Computed values

Calculations on Ti$_\text{Fe}$ in potassium iron selenide KFeSe$_{2}$ (No. 15) (substituted fraction x = 1/8) with r²SCAN yield a lattice constant a of 7.400 Å, a b-axis lattice constant of 11.81 Å, a unit-cell edge length c of 5.687 Å, an average nearest-neighbor distance at the 4-coordinate dopant site of 2.405 Å and a lattice volume change on a per-atom basis of 1.454 %.

Calculations on the Nb-Ru-Ni-Al compound NbRu$_{3}$Ni$_{2}$Al$_{4}$ (No. 38) with PBEsol yield a formation energy from the elements of -0.60 eV/atom.

With r²SCAN, we obtain for V$_\text{Bi}^{0}$ in Na$_{3}$Sr$_{2}$CaSb$_{2}$Bi (No. 38) (periodic cell with 36 atoms) a total spin moment per cell of 1 μ_B and a largest single-site spin moment (m$_{max}$) of 0.081 μ_B.

Calculations on Bi$_\text{As}$ in yttrium zirconium arsenide YZrAs (No. 129) (substituted fraction x = 1/8) with r²SCAN yield a substitution energy of 1.57 eV.

Calculations on the (110) surface of Ni3In4 (C2/m) (11.6 Å film) with HISS (remark: doubtful: it includes the strain energy of another functional's geometry) yield a specific surface energy of 1.20 J/m².

Calculations on Si$_\text{P}$ (site 1 of 5) in ordered In$_{0.375}$Ga$_{0.625}$P (No. 38) (substituted fraction x = 1/16) with HSE06 (remark: doubtful) yield a substitution energy of 2.06 eV.

Calculations on the Nb-Au compound NbAu$_{5}$ (No. 10) with r²SCAN yield a lattice constant a of 4.391 Å, a b-axis lattice constant of 4.005 Å, a unit-cell edge length c of 6.405 Å, a density of 16.91 g cm⁻³, a mean NN distance of 2.808 Å and an average bond length from Nb to its 12 closest atoms of 2.910 Å.

Calculations on the (010) face of calcium magnesium sulfide CaMg$_{2}$S$_{3}$ (No. 71) (5.4 Å slab) with r²SCAN yield an ionization energy of 5.55 eV.

With rVV10, we obtain for a 2D slab of WSeTe (No. 12) (layer number N = 1) a formation energy from the elements of -0.13 eV/atom.

With r²SCAN, we obtain for In$_\text{Mg}$ in Mg-La-Cu-Ga compound MgLaCuGa (No. 216) (substituted fraction x = 1/8) a mean density of states in a window of roughly ±0.4 eV centred on E$_{F}$ of 0.411 states/eV per atom.

With r²SCAN, we obtain for N$_\text{O}$ (5-fold site) in Rb$_{2}$Sb$_{2}$Al$_{2}$O$_{7}$ (No. 164) (substituted fraction x = 1/14) a calculated energy of the lowest unoccupied state relative to the highest occupied state of 1.101 eV.

Calculations on V$_\text{Ge}^{0}$ in MnGeO$_{3}$ (No. 63) (periodic cell with 30 atoms) with r²SCAN (remark: not the ground state) yield an average outward displacement of the defect's nearest neighbors of 0.243 Å and a largest displacement of a host atom of 0.370 Å.

With MACE-MPA-0 (machine-learned potential), we obtain for a neutral O vacancy (site 4 of 5) in NbTi5O12 (C2/m) (36-atom cell, from the pure elements) an E$_{f}$ of 5.07 eV.

With r²SCAN+rVV10, we obtain for the (110) face of Rh-Pt-Ni-Al compound RhPt$_{2}$Ni$_{2}$Al$_{5}$ (No. 123) (8.3 Å slab) a mean density of states in a window of roughly ±0.2 eV centred on E$_{F}$ of 0.392 states/eV per atom.

Calculations on the (11-20) surface of SrCuBi (P-6m2) (4.5 Å film) with PBEsol yield an ionization energy of 3.12 eV.

With PBEsol, we obtain for a (110) surface slab of Mg-Zr-Zn compound MgZrZn$_{2}$ (thickness of about 12 Å, with substitution of the outermost Mg by Ag) a mean NN distance of 2.760 Å, a z$_{max}$ − z$_{min}$ of the atomic positions of 9.513 Å and a nearest-neighbor distance between a substituted site and the rest of the film of 2.705 Å.

Calculations on Fe3Ga2Ge4 (Cmcm) with PBEsol yield a mean density of states in a window of roughly ±0.4 eV centred on E$_{F}$ of 0.486 states/eV per atom, a spin polarization near the Fermi level of 3.85 % and a largest single-site spin moment (m$_{max}$) of 0.145 μ_B.

Calculations on Te$_\text{I}$ (site 1 of 2) in sodium strontium tin iodide Na$_{2}$SrSnI$_{6}$ (No. 146) (substituted fraction x = 1/18) with r²SCAN+D3(BJ) yield a total spin moment per cell of 1 μ_B and a largest single-site spin moment (m$_{max}$) of 0.298 μ_B.

Calculations on a neutral Ti-on-V antisite (site 1 of 2) in TiV5Sb2 (P-4m2) (32-atom cell, from the pure elements) with rMS-RPBEl (remark: doubtful: it includes the strain energy of another functional's geometry) yield an E$_{f}$ of 0.02 eV.

With PBEsol, we obtain for the (001) face of potassium indium bromide K$_{4}$InBr$_{5}$ (No. 87) (9.8 Å slab) an ionization energy of 4.88 eV.

Calculations on Hf$_{6}$MnAsP (No. 174) with PBEsol yield a formation energy from the elements of -0.69 eV/atom.

With r²SCAN, we obtain for Hf$_\text{Ir}^{0}$ in Hf-Ir-Al compound Hf$_{2}$IrAl$_{3}$ (No. 166) (24-atom host supercell, chemical potentials taken from the elemental phases) an E$_{f}$ of 3.11 eV.

With SevenNet-0+D3(BJ) (machine-learned potential), we obtain for Br$_\text{i}^{0}$ in Ba$_{2}$CN$_{2}$Br$_{2}$ (No. 12) (28-atom host supercell, chemical potentials taken from the elemental phases) an E$_{f}$ of -0.78 eV.

Calculations on the (101) face of Ta-Fe-Rh compound Ta$_{4}$FeRh (No. 124) (3.9 Å slab) with PBEsol+DMFT yield a calculated E$_{g}$ of 0.00 eV.

With v2-sregTM, we obtain for Zr$_\text{Ti}$ (site 2 of 4) in Ti$_{7}$C$_{3}$N$_{4}$ (No. 166) (Zr doping level: 14.3%) a mean density of states in a window of roughly ±0.4 eV centred on E$_{F}$ of 0.323 states/eV per atom.

With SevenNet-0 (machine-learned potential), we obtain for MnPSe$_{4}$ (No. 12) (remark: doubtful: it includes the strain energy of another functional's geometry) a formation energy from the elements of -0.10 eV/atom.

Calculations on W3VS6Se2 (Imm2) with r²SCAN+D3(BJ) yield a lattice constant a of 3.202 Å, a b-axis lattice constant of 24.81 Å and a unit-cell edge length c of 5.545 Å.

With optB88-vdW, we obtain for Ti$_\text{Ge}$ in orthorhombic MgGeN$_{2}$ (substituted fraction x = 1/8) a calculated largest energy gap near the Fermi level of 3.156 eV and a calculated energy of the lowest unoccupied state relative to the highest occupied state of 3.156 eV. In experiments on MgGeN2 (Pna21), the band gap is 4.28 eV (film, optical transmittance).

With PBEsol+D3(BJ), we obtain for the (110) face of indium gallium aluminum phosphide InGaAlP$_{3}$ (No. 36) (11.6 Å slab) an electron affinity of 3.79 eV.

Calculations on the (110) face of Mn-Rh-Ga compound MnRh$_{2}$Ga (No. 225) (4.2 Å slab) with PBEsol yield a work function Φ of 4.81 eV.

Calculations on V$_\text{N}^{0}$ in In$_{3}$GaN$_{2}$As$_{2}$ (No. 35) (periodic cell with 32 atoms) with r²SCAN yield a mean density of states in a window of roughly ±0.4 eV centred on E$_{F}$ of 0.140 states/eV per atom.

With r²SCAN, we obtain for the (100) face of MgHg$_{4}$SeTe$_{4}$ (No. 44) (9.1 Å slab) a specific surface energy of 0.18 J/m².